DFT results

Crystal & Symmetry & System & Method & Formation energy from the elements [eV atom⁻¹] & measured \\
\hline
tetragonal Pd$_3$Ni$_2$ & P4/nmm & - & r2SCAN & -0.01 & - \\
rhombohedral aluminium monotelluride & R3m & - & r2SCAN & -0.47 & - \\
rhombohedral Ga$_6$Se & R$\bar{3}$m & - & r2SCAN & -0.14 & - \\
orthorhombic Cr$_2$WV & Cmmm & - & r2SCAN & 0.12 & - \\
C26H26O2N10S14 & P-1 & - & r²SCAN+D4 & 0.04 & - \\
tetragonal Sn$_2$ZnAgTa$_2$TiGe & P4bm & - & r2SCAN & -0.14 & - \\
triclinic CrScBa$_2$N$_4$ & P$\bar{1}$ & - & r2SCAN & -1.25 & - \\
RhHfO2(BO3) & P21/c, #14 & - & r2SCAN & -2.39 & - \\
orthorhombic CrTmGe & Cmcm & - & r2SCAN & -0.58 & - \\
triclinic WIn$_2$O$_3$ & P$\bar{1}$ & - & r2SCAN & -1.51 & - \\
orthorhombic Cr$_8$B & Cmcm & - & r2SCAN & 0.01 & - \\
tetragonal Nb$_3$HfS$_2$ & P4mm & - & MS2 & -0.84 & - \\
NiCuSi2 & P-4m2 & no spin & r2SCAN & -0.26 & - \\
monoclinic iron sesquioxide & C2/m & - & r²SCAN+U+rVV10 & -1.66 & Fe2O3 (gamma): formation enthalpy -804 kJ/mol (298 K) \\
cubic Ta$_7$Si & Im$\bar{3}$m & - & r2SCAN & -0.12 & - \\
triclinic WHgI$_6$ & P$\bar{1}$ & - & HSE06+D3 & -0.11 & - \\
rhombohedral PdMnF$_4$ & R$\bar{3}$ & - & r²SCAN+U+rVV10 & -2.17 & - \\
rhombohedral Co$_{12}$Fe$_5$Y$_2$ & R$\bar{3}$m & - & r2SCAN & -0.09 & - \\
BaCdO2 & P4/mmm & - & r2SCAN & -1.92 & - \\
cubic calcium scandium silicate & Ia$\bar{3}$d & - & r2SCAN & -3.46 & - \\
triclinic K$_2$Cd$_4$MnO$_{16}$ClH$_8$ & P$\bar{1}$ & - & r2SCAN & -1.13 & - \\
NbCrPt5 & I4/mmm & - & r2SCAN & -0.56 & - \\
rhombohedral potassium monoferrite & R3 & - & r2SCAN & -1.71 & KFeO2 (Pbca): formation enthalpy -691 kJ/mol (298 K, thermochemical tables) \\
Y3MnFe2C6 & Amm2, #38 & - & r2SCAN & -0.31 & - \\